TiWSe5 (I4mm); DFT (PBE); volume per atom 38.0 Å^3/atom
AlB2-type NbB2 (P6/mmm), +1.5% uniaxial strain along [1-100]; PET-OMat-S (machine-learned potential); volume per atom 9.4 Å^3/atom
PbCdTi2 (Pmmm), -1.5% biaxial strain in the (001) plane; PET-OMAD-S (machine-learned potential); volume per atom 18.7 Å^3/atom
AlIn4N5 (C2/m), +2% biaxial strain in the (001) plane; GFN1-xTB (tight binding); volume per atom 13.9 Å^3/atom
Sn2GeSe3 (P-3m1); PET-OMAD-S (machine-learned potential); volume per atom 24.6 Å^3/atom
Zr2Hf2CN3 (Imm2), +2% biaxial strain in the (010) plane; DFT (PBEsol); volume per atom 12.2 Å^3/atom
ZrHfSe4 (R-3m), +1.5% biaxial strain in the (0001) plane; DFT (PBEsol); volume per atom 21.5 Å^3/atom
GeSi5 (C2/m), -4.5% uniaxial strain along [010]; GFN1-xTB (tight binding); volume per atom 21.9 Å^3/atom
Mg2Li (P-3m1), +0.75% uniaxial strain along [11-20]; PET-OMat-S (machine-learned potential); volume per atom 21.8 Å^3/atom
CrAgSe2 (R3m), +3% biaxial strain in the (11-20) plane; PET-OMat-S (machine-learned potential); volume per atom 22.3 Å^3/atom [lab value: unstrained CrAgSe2 (R3m): volume 20.74 Å³/atom (300 K, diffraction)]
HfTi3Si8 (Pmm2); DFT (PBEsol); volume per atom 14.4 Å^3/atom
MoPt2Ni2Si4 (P3m1); MACE-MPA-0 (machine-learned potential); volume per atom 15.1 Å^3/atom
Al4Te2SeS (P3m1), -1.5% biaxial strain in the (0001) plane; PBE+D3(BJ); volume per atom 26.0 Å^3/atom
orthorhombic SnSe (Pnma); DFT-LDA; volume per atom 25.7 Å^3/atom [lab value: SnSe (Fm-3m): volume 27.27 Å³/atom (diffraction)]
BaCaZr2O6 (P4/mmm); SevenNet-l3i5 (machine-learned potential); volume per atom 14.9 Å^3/atom
Hf3V2Se10 (P-3m1); PBE+D3(BJ); volume per atom 22.1 Å^3/atom